Compound	Symmetry	System	Method	Remark	Atomic volume [Å³/atom]	lab value
palladium thiophosphate	P$\bar{3}$m1	under uniaxial strain of +1.5% in the [1$\bar{1}$00] direction	PET-MAD-S 1.6+D3(BJ) (machine-learned potential)	-	23.0	unstrained Pd3P2S8 (P-3m1): volume 22.54 Å³/atom (diffraction)
Al$_{4}$C$_{2}$Ge	R3m	-	PET-MAD-S 1.6 (machine-learned potential)	-	14.0	-
In$_{2}$TeSe	P4/mmm	under an applied pressure of 1.5 GPa	DFT-r2SCAN	-	25.4	-
CaSn	Cmcm	under uniaxial strain of +2% in the [001] direction	WC	-	29.8	-
Cu3Ti-type Cu$_{3}$Sn	-	-	DFT-PBEsol	-	13.9	volume 14.05 Å³/atom (diffraction)
Ni$_{4}$SiGe$_{3}$	Pm	under an applied pressure of 3 GPa	PET-OMAD-S (machine-learned potential)	-	12.5	-
LaBiSc2O6	R32, rhombohedral	-	DFT-PBE	-	13.5	-
AlB2-type vanadium diboride	P6/mmm	under biaxial strain of -1% in the (0001) plane	DFT-PBEsol	-	7.6	unstrained VB2 (P6/mmm): volume 7.82 Å³/atom (diffraction)
RuCo$_{3}$Si$_{8}$	R$\bar{3}$m	under an applied pressure of 7.5 GPa	DFT-r2SCAN	-	12.6	-
Mg$_{4}$GeSiO$_{8}$	P3m1	-	rigid-ion Morse (force field)	-	11.1	-
strontium lanthanum gallate	I4mm	-	WC	-	13.3	-
Sr2TiMoO6	I4/m, tetragonal	-	DFT-r2SCAN	doubtful	12.3	-
CoCu	P3m1	-	MEAM (force field)	-	11.5	-
beta-bismuth monoiodide	-	under biaxial strain of +1.2% in the (100) plane	DFT (LDA)	-	38.7	unstrained BiI (C2/m): volume 39.78 Å³/atom (diffraction)
ScZr$_{3}$Si$_{4}$	Imm2	under biaxial strain of +1% in the (001) plane	MACE-MPA-0 (machine-learned potential)	-	17.9	-
MgSnS3	P1	-	MACE-MPA-0 (machine-learned potential)	-	22.7	-